Simulation summary

Q: What does GGA-PBEsol give for MoSi2-type TaNi₂ (pressure: 6 GPa)?
A: The mean density of states in a window of roughly ±0.2 eV centred on E_F is 0.439 states/eV per atom and the mean carrier speed at the Fermi energy is 4.199 10⁵ m/s.

Q: What does GGA-PBEsol give for Zn₄SeS₃ (P4̄3m) (pressure: 15 GPa)?
A: The unit cell dimension a is 5.173 angstrom, the calculated density is 5.238 g/cm^3, the average nearest-neighbor distance ⟨d_NN⟩ is 2.230 angstrom, the shortest S–neighbor distance in the first coordination shell is 2.219 angstrom, the d_max from S to its first coordination shell is 2.219 angstrom and the volume change is -13.46 %.

Q: What does LDA give for a two-dimensional (2D) nanosheet of GeInSbSe₄ (remark: doubtful)?
A: The ionisation energy is 5.5 eV.

Q: What does GGA-PBEsol give for Sr₂TiMoO₆ (I4/m) (ε_biax = +2% in the (110) plane)?
A: The total magnetic moment per atom is 0.0 μ_B/atom.

Experimentally, Sn (diamond cubic (alpha-Sn), Fd-3m) has a highest zone-centre phonon of 198 cm⁻¹ (film, 300 K, Raman spectroscopy).
Task: estimate the optB88-vdW result for diamond-cubic Sn (remark: without LO-TO splitting).
Answer: ω_max(Γ) 176 cm^-1

Task: estimate the GGA-PBE result for PbCaTiZrO₆ (F4̄3m).
Answer: CBM effective mass 0.68 mₑ

Q: What does GGA-PBE give for Sn2Ge2SSe3 (Pm) (+2.25% shear strain between [001] and [100])?
A: The direction-averaged hole mass m_h (harmonic mean) is 0.436 mₑ.

Task: estimate the WC result for Cu₃AsSe₄ (I4̄2m) (pressure: 3 GPa).
Answer: mean density of states in a window of roughly ±0.2 eV centred on E_F 0.264 states/eV per atom

Task: estimate the LDA result for Ga₂AlN₃ (Imm2).
Answer: direction-averaged hole mass m_h (harmonic mean) 0.479 mₑ

Task: estimate the GGA-PBE result for InBP₂ (C2/m).
Answer: formation energy 0.0 eV atom⁻¹

Q: What does PBE+D3(BJ) give for ReSTe (P6̄m2)?
A: The mean density of states in a window of roughly ±0.2 eV centred on E_F is 0.848 states/eV per atom.

Task: estimate the GGA-PBEsol result for Co₃PdB₂ (Fmm2) (uniaxial strain ∥ [001]: -1.5%).
Answer: d_max from Co to its first coordination shell 2.787 angstrom and mean lateral strain ε_lat 0.586 %

Q: What does GGA-PBE give for BaSrZr₂O₆ (Cmmm)?
A: The formation energy is -3.3 eV atom⁻¹.

Q: What does RPBE give for Cd2SeTe (P3m1)?
A: The calculated VBM–CBM gap is 0.3 eV.

Task: estimate the r²SCAN result for Y₂Sc₂InGa₂N₇ (Imm2) (ε_biax = -1% in the (010) plane).
Answer: CBM effective mass 0.73 mₑ

Q: What does HSE03 give for CeSnO4 (C2/c)?
A: The calculated smallest direct gap is 3.332 eV.

Q: What does GGA-PBE give for Y₂Mn₆Fe₁₁ (R3̄m)?
A: The unit cell dimension a is 8.217 angstrom and the c-axis lattice parameter is 12.49 angstrom.

Task: estimate the revPBE result for Si2CO6 (C2) (-1.5% biaxial strain in the (001) plane).
Answer: calculated smallest direct gap 6.932 eV

Q: What does MACE-MPA-0 (machine-learned potential) give for SrBeO₂ (Cmcm)?
A: The volume per atom is 11 A^3/atom.

Task: estimate the r²SCAN result for BaSrTi₂O₆ (P4/mmm) (ε_biax = -0.5% in the (110) plane).
Answer: unit cell dimension a 3.952 angstrom, c-axis lattice parameter 7.870 angstrom, calculated density 5.629 g/cm^3, average nearest-neighbor distance ⟨d_NN⟩ 2.123 angstrom, shortest O–neighbor distance in the first coordination shell 1.931 angstrom and d_max from O to its first coordination shell 2.004 angstrom

Task: estimate the MACE-MPA-0 (machine-learned potential) result for V₄Ni₄GeSi₃ (Pm).
Answer: lowest zone-center optical phonon frequency (negative if imaginary) 110.7 cm^-1

Task: estimate the LDA result for CdIn₂HfO₆ (P6̄m2).
Answer: mean density of states in a window of roughly ±0.2 eV centred on E_F 0.105 states/eV per atom

Task: estimate the LDA result for AlBN₂ (Pmma) (pressure: 3 GPa).
Answer: direction-averaged hole mass m_h (harmonic mean) 1.611 mₑ

Task: estimate the GGA-PBE result for a two-dimensional (2D) nanosheet of Zr₂SnPtS₈.
Answer: electron affinity (EA) 5.6 eV

Task: estimate the SevenNet-0 (machine-learned potential) result for HfNiGeSi (Pmn21) (+2.4% biaxial strain in the (010) plane) (remark: doubtful: it relaxed to a cell whose proportions differ from the given one's by over 8%).
Answer: volume per atom 16 A^3/atom

Task: estimate the HSE result for Mg₃BiH₃ (Pm3̄m).
Answer: calculated VBM–CBM gap 1.8 eV

In the lab, unstrained SrSe (Fm-3m) shows a density of 4.54 g/cm³.
Task: estimate the GGA-PBEsol result for rock-salt SrSe (ε_biax = +3% in the (001) plane).
Answer: calculated density 4.422 g/cm^3, average nearest-neighbor distance ⟨d_NN⟩ 3.073 angstrom, shortest Sr–neighbor distance in the first coordination shell 3.073 angstrom, d_max from Sr to its first coordination shell 3.191 angstrom and ε_⊥ (normal to the (001) plane) -0.811 %

Task: estimate the rev-vdW-DF2 result for PdRuCo₈ (P2/m) (ε_biax = -1% in the (010) plane).
Answer: total magnetic moment per atom 1.3 μ_B/atom

Task: estimate the rev-vdW-DF2 result for ScGe₂SbTe₅ (P3m1).
Answer: unit cell dimension a 4.215 angstrom, c-axis lattice parameter 17.05 angstrom, calculated density 6.013 g/cm^3, average nearest-neighbor distance ⟨d_NN⟩ 2.932 angstrom, shortest Sb–neighbor distance in the first coordination shell 2.976 angstrom and d_max from Sb to its first coordination shell 3.259 angstrom

Task: estimate the r²SCAN result for MoZr₂N₃ (P3̄m1) (constrained to the HfZr₂N₃ lattice).
Answer: mean density of states in a window of roughly ±0.2 eV centred on E_F 0.497 states/eV per atom

Task: estimate the CHGNet 0.3.0 (machine-learned potential) result for PbRu₂TiO₆ (R3).
Answer: second-order elastic constant C44 20.85 GPa, Poisson's ratio (Voigt–Reuss–Hill average) 0.423, longitudinal sound speed in the polycrystalline material 4.763 km/s, isotropic aggregate V_S 1.741 km/s and elastic-constant Debye temperature T_D 256.4 K

Task: estimate the PET-OMat-S (machine-learned potential) result for LiMnAs (P4/nmm) (uniaxial strain ∥ [110]: +1%).
Answer: strain energy 0.676 meV/atom and uniaxial stress σ (positive in tension) 1.416 GPa